Calculated properties

BaSrTi₂O₆ (P4/mmm, #123), at 12 GPa by PET-MAD-S 1.6 (machine-learned potential) => volume 11.6 Å³/atom
NaSb (F-43m) by r²SCAN => volume 41.9 Å³/atom; vs lab value: NaSb (P21/c): volume = 29.80 Å³/atom (diffraction)